First-principles data

compound, space group, system, functional, remark, result, experimental value
Ge2O3, R-3, -, rev-vdW-DF2, -, average electron effective mass 1.34 m_e, -
SiTe2, "P2_1/c, no. 14", "free-standing 2D crystal, 1L", HSE06+D3, -, cleaving energy 0.17 J/m2, -
InGa4Al3N8, "Pm, no. 6", "C_N center (site 3 of 8), substitution level 1/16", MS-PBEl, -, calculated largest energy gap near the Fermi level 1.791 eV; calculated HOMO-LUMO energy gap ΔEHL 0.000 eV, -
Ni2Si, "Pmmn, no. 59", -, MGGAC, -, N(E) within ~0.2 eV of EF 0.360 states/eV per atom, -
Hf5ZrC4N2, "P3m1, no. 156", "neutral C_N center (site 1 of 2), periodic cell with 48 atoms", r²SCAN, -, N(E) within ~0.4 eV of EF 0.164 states/eV per atom, -
BaCa2Au2, "Cmc2_1, no. 36", "neutral Ca_Ba center, 30-atom supercell, referenced to the pure elements", PBEsol, -, E_f 0.18 eV, -
VMoIr6, "P-6m2, no. 187", "neutral v_Ir center (site 2 of 2), 24-atom supercell, referenced to the pure elements", PBEsol, -, E_f 2.96 eV, -
ordered W0.5Mo0.5S2, "Pc, no. 7", "free-standing 2D crystal, 1L", HSE06+D3, -, mean NN distance 2.387 Å; thickness between the outermost atoms 3.107 Å; unit-cell parameter a 5.444 Å; b 6.286 Å, -
BaTa2Se6, "C2/m, no. 12", -, PET-MAD-S 1.6 (machine-learned potential), -, Debye temperature ΘD from the average sound velocity 161.6 K, -
YSi3, "I4/mmm, no. 139", "Ca_Y center (17-fold site), substitution level 1/8", r²SCAN, -, unit-cell parameter a 7.222 Å; length of lattice vector c 10.89 Å; average bond length at the dopant site (17 nearest neighbors) 3.302 Å; volumetric strain based on volume per atom 0.567 %, -
VPt3, -, "(001) surface slab, approximately 9 Å in thickness, {0001}-oriented in the parent hexagonal frame, nickel in place of the outermost platinum", PBEsol, -, calculated bandgap 0.00 eV, -
NbCo2(10-10), "P6_3/mmc, no. 194", slab thickness = 4.1 Å, PET-OMat-S (machine-learned potential), -, γ_surf 2.51 J/m2, -
ZrNi5Al4, "P4/mmm, no. 123", "neutral V_Zr center, 40-atom supercell, referenced to the pure elements", PBEsol, -, E_f 2.58 eV, -
Zr2Co2Li, Immm, -, r²SCAN, -, unit-cell parameter a 4.082 Å; b 5.267 Å; length of lattice vector c 7.250 Å; D_calc 6.546 g/cm^3; mean NN distance 2.437 Å; mean nearest-neighbour (NN) distance of lithium for a coordination number of 4 2.537 Å, -
Zr2Co12P7, "P-6, no. 174", -, PBEsol, -, N(E) within ~0.4 eV of EF 0.757 states/eV per atom; spin polarization near the Fermi level -15.77 %; highest spin magnetic moment among all atomic sites 0.671 μB, -
Sr2GaSbP, P21/m, "(010) surface, 4.4 Å film", r²SCAN, -, γ_surf 0.66 J/m2, -
SmRh, "Pm-3m, no. 221", -, PBEsol, -, unit-cell parameter a 3.417 Å; D_calc 10.54 g/cm^3; mean NN distance 2.960 Å; mean nearest-neighbour (NN) distance of samarium for a coordination number of 8 2.960 Å, a = 3.464 Å (CsCl type)
Sc3Rh, Pnma, "(010) surface, 12.6 Å film", vdW-DF2, doubtful: it includes the strain energy of another functional's geometry, γ_surf 1.26 J/m2, -
In2AlP3, Pm, "Si substituting for Al (site 2 of 2), 1 in 4", HSE06, doubtful: it includes the strain energy of another functional's geometry, substitution energy 2.26 eV, -
Sr2Ag2Ge, "C2/c, no. 15", -, PBEsol, -, N(E) within ~0.2 eV of EF 0.261 states/eV per atom; isotropic shear modulus μ (Hill approximation) 19.49 GPa; isotropic Young's modulus in the Voigt–Reuss–Hill (VRH) scheme 51.43 GPa; ν_VRH 0.320; longitudinal sound speed in the polycrystalline material 3.452 km s⁻¹; transverse elastic wave velocity in the polycrystal 1.778 km s⁻¹, -
Mg2NF, "I4_1/amd, no. 141", -, r²SCAN, -, average volume per atom 10.9 Å³ per atom, volume 11.00 Å³/atom (diffraction)
Al4Ga2AsP5, "P1, no. 1", -, GFN1-xTB (tight binding), -, average volume per atom 21.8 Å³ per atom, -
Pd7AlGe2, "I4/mmm, no. 139", -, r²SCAN, -, unit-cell parameter a 3.999 Å; length of lattice vector c 19.51 Å, -
Ta, Im-3m, -, AM05, -, N(E) within ~0.4 eV of EF 1.310 states/eV per atom, -
NbAu2(10-10), "P6/mmm, no. 191", slab thickness = 8.0 Å, WC, doubtful: it includes the strain energy of another functional's geometry, γ_surf 2.16 J/m2, -
ZnSbI, "Cmcm, no. 63", -, HSE06+D3, -, unit-cell parameter a 4.623 Å; b 21.67 Å; length of lattice vector c 4.165 Å; D_calc 4.999 g/cm^3; mean NN distance 2.647 Å; average layer spacing d_avg 10.84 Å, -
Ca4Mg3, R-3, "(10-10) surface, 8.6 Å film", PBEsol, -, vacuum work function 3.03 eV, -
Co4Pt3Pd2Ni(110), "P4/mmm, no. 123", slab thickness = 3.8 Å, HSE06, "doubtful: the cells may be in different spin or electronic states, so their differences needn't come from the stated change", net spin moment 1.20 μB per atom, -
ScIrAl2, -, "(001) surface slab, roughly 14 angstroms thick, using the ordered phase's crystallographic axes, outermost aluminum atoms replaced by silicon", HSE06, -, calculated bandgap 0.00 eV, -
HfZr2TiO8, "C2/m, no. 12", "F_O center (next to 1 Hf and 2 Zr), substitution level 1/24", DD-PBE0, -, calculated largest energy gap near the Fermi level 2.703 eV; calculated HOMO-LUMO energy gap ΔEHL 1.722 eV; cell spin magnetic moment 1 μB; highest spin magnetic moment among all atomic sites 0.757 μB, -
Ba2GeSe4, P21/m, "Fe substituting for Ge, 1 in 4", SOGGA, doubtful: it includes the strain energy of another functional's geometry, substitution energy 1.02 eV, -
AgAl3As2Se2, "P-4m2, no. 115", "S_As center, substitution level 1/8", HSE06, -, calculated largest energy gap near the Fermi level 1.732 eV; calculated HOMO-LUMO energy gap ΔEHL 0.000 eV, -